Calculated properties

chalcopyrite LiInTe2 (+3% biaxial strain parallel to (001)) was studied in DFT-PBE, where its softest optical mode frequency at q = 0 (negative if unstable) equals 45.37 cm^-1.
Within DFT-PBEsol, MoFe2B4 (Immm) (-0.5% uniaxial strain along [010]) is found to have a unit-cell parameter a of 2.970 Å, a unit cell dimension b of 3.053 Å, a lattice parameter c of 12.54 Å, a ρ of 7.328 g/cm³, an average distance from each atom to its closest neighbor of 1.936 Å and a distance from boron to the closest atom in its first coordination shell of 1.783 Å. Experimentally, MoFe2B4 (Immm) has a = 2.987, b = 3.097, c = 12.75 Å (single crystal, 293 K, single-crystal X-ray diffraction, on the paper's own axes).
Cs2NaAlCl6 (cesium sodium aluminum chloride) (Fm-3m, cubic) (-2% biaxial strain parallel to (001)) was studied in DFT-PBE, where its calculated VBM–CBM gap equals 4.22 eV.
Within SevenNet-0 (machine-learned potential), Ge1 Si3 (R3m, rhombohedral) is found to have a bulk elastic modulus of 82 GPa.
2H-CuScO2 (P6_3/mmc, hexagonal) (biaxially strained by -3% in the (0001) plane, cell otherwise fixed) was studied in PET-OMat-S (machine-learned potential), where its strain energy equals 21.10 meV/atom and its mean in-plane normal stress in the tension-positive convention equals -9.210 GPa.
Within LAK, SbGa3AlP5 (R3m) (remark: doubtful: it includes the strain energy of another functional's geometry) is found to have a heat of formation of -0.34 eV/atom.
wurtzite InAs (P6_3mc, hexagonal) (under uniaxial strain of -1% in the [1-100] direction) was studied in PET-OMAD-S (machine-learned potential), where its atomic volume equals 28.2 Å³/atom. Experiment gives unstrained InAs (F-43m) a volume of 27.79 Å³/atom (diffraction).
Within DFT-PBE, TiWNi2Si4 (titanium tungsten nickel silicide) (P2/m, monoclinic) is found to have a unit-cell parameter a of 4.565 Å, a unit cell dimension b of 3.380 Å, a lattice parameter c of 6.965 Å, a ρ of 7.132 g/cm³, an average distance from each atom to its closest neighbor of 2.415 Å and a conventional-cell β of 90.25 degrees.
Hf4 Se7 Te1 (Cm, monoclinic) was studied in optB88-vdW, where its heat of formation equals -1.39 eV/atom.
Sc5AlN6 (scandium aluminum nitride) (Cm, monoclinic) was studied in DFT-PBEsol, where its Sc-site bond length averaged over the 4 nearest neighbours equals 2.137 Å.
Br2 H1 Mg1 Na1 (Pmmm, orthorhombic) was studied in DFT-PBEsol, where its ρ equals 3.326 g/cm³, its average distance from each atom to its closest neighbor equals 2.468 Å, its unit-cell parameter a equals 3.710 Å, its unit cell dimension b equals 3.763 Å, its lattice parameter c equals 7.443 Å and its Mg-site bond length averaged over the 2 nearest neighbours equals 1.855 Å.
CdHg3Zn2O6 (cadmium mercury zinc oxide) (P3m1, trigonal) (P = 6 GPa) was studied in DFT-PBEsol, where its atomic volume equals 14.2 Å³/atom.
HfSn3S2Se6 (P3m1) (-0.8% biaxial strain in the (0001) plane) was studied in HSE06@PBE, where its calculated VBM–CBM gap equals 1.14 eV.
Hf2SiN4 (Cc) was studied in mBJ, where its calculated VBM–CBM gap equals 3.21 eV.
In2GaAs3 (indium gallium arsenide) (I-4m2, tetragonal) (-1.5% biaxial strain parallel to (001)) was studied in PBE+D3, where its atomic volume equals 27.0 Å³/atom.
Within DFT (LDA), Na3FeO4 (sodium iron oxide) (Pmn2_1, orthorhombic) (+1.6% biaxial strain parallel to (001)) is found to have a maximum atom-resolved spin moment of 1.922 Bohr magnetons, a strain energy of 1.898 meV/atom and a mean in-plane normal stress in the tension-positive convention of 1.653 GPa.
Zr10CrSb5 (zirconium chromium antimonide) (I422, tetragonal) (under uniaxial strain of +2% in the [110] direction) was studied in revPBE, where its average DOS within approximately ±0.4 eV of the Fermi level equals 0.883 states/eV per atom, its strain energy equals 4.878 meV/atom and its longitudinal stress in uniaxial tension (+) or compression (−) equals 3.452 GPa.
Within DFT-PBEsol, Ag (Fm-3m, cubic) is found to have an atomic volume of 16.6 Å³/atom. Measurements on it find a volume of 17.05 Å³/atom (293 K, diffraction).
WMoS4 (tungsten molybdenum sulfide) (P-6m2, hexagonal) was studied in DFT (LDA), where its calculated VBM–CBM gap equals 0.73 eV. In experiments on WMoS4 (alloy, P63/mmc), the band gap is 1.4 eV (photoluminescence at ambient conditions).
Pb2TiSnO6 (I4mm) (+2% uniaxial strain along [100]) was studied in DFT-PBEsol, where its lattice parameter c equals 8.023 Å, its ρ equals 8.619 g/cm³, its average distance from each atom to its closest neighbor equals 2.082 Å, its distance from titanium to the closest atom in its first coordination shell equals 1.874 Å, its longest Ti–X distance (X = first-shell neighbor) equals 2.019 Å and its avg. transverse strain εT equals -0.572 %.
cubic perovskite KZnF3 (under uniaxial strain of -0.8% in the [001] direction) was studied in DFT-PBE, where its ρ equals 3.825 g/cm³, its average distance from each atom to its closest neighbor equals 2.228 Å, its distance from fluorine to the closest atom in its first coordination shell equals 2.047 Å, its longest F–X distance (X = first-shell neighbor) equals 2.069 Å and its avg. transverse strain εT equals 0.237 %. Measurements on unstrained KZnF3 (perovskite, Pm-3m) find a density of 4.02 g/cm³.
Ge2 N2 O1 (Cmc2_1, orthorhombic) was studied in RPBE, where its calculated VBM–CBM gap equals 2.96 eV.
La2BiAl3O9 (lanthanum bismuth aluminum oxide) (P-3m1, trigonal) was studied in DFT-PBE (remark: without LO-TO splitting), where its maximum zone-center phonon frequency (no LO-TO splitting) equals 755 cm^-1.
Within DFT-PBEsol, NaNbO3 (sodium niobium oxide) (R3m, rhombohedral) (+1.6% biaxial strain parallel to (0001)) is found to have an atomic volume of 12.6 Å³/atom. When unstrained NaNbO3 (Pbcm) is measured, the volume is 11.88 Å³/atom (diffraction).